r²SCAN+D3(BJ) run on ordered GaSe₀.₅S₀.₅ [C2/m], 2D form, 2-layer stack finished: average nearest-neighbour interatomic distance = 2.365 Å, thickness d from the bottommost to the topmost atom = 12.75 Å, average interlayer spacing = 7.940 Å
GGA-PBEsol run on MgCdZnTe₃ [P6₃mc], (10-10) slab, 7.7 Å thick layer finished: ionisation energy = 5.35 eV
GGA-PBE run on Co₂Cu₃ [Immm], (001) slab, 6.1 Å thick layer (remark: doubtful: it includes the strain energy of another functional's geometry) finished: γ_surf = 1.53 J/m²
GGA-PBEsol run on Zr₄CN₃ [Pm-3m], neutral C vacancy defect, cell size N_atoms = 32 finished: mean outward displacement of first-shell atoms from the defect site = 0.073 Å, max. displacement of host atoms = 0.073 Å
MEAM (force field) run on MnFeNi₂ [I-4m2] (remark: not the ground state) finished: bulk modulus B = 167 GPa
GGA-PBEsol run on tritantalum pentanitride [Cmcm], (001) slab, 5.1 Å thick layer finished: ionisation energy = 5.20 eV [measured: Ta3N5 (orthorhombic, Cmcm): ionisation energy 6.2 eV (nanostructure, UPS)]
HSE06@PBE run on AlBN₂ [P3m1], (11-20) slab, 10.0 Å thick layer finished: ionisation energy = 5.89 eV
LDA run on beta-trisilicon tetranitride, (0001) slab, 4.4 Å thick layer finished: electron affinity = 4.90 eV [measured: Si3N4 (amorphous): electron affinity 2.1 eV]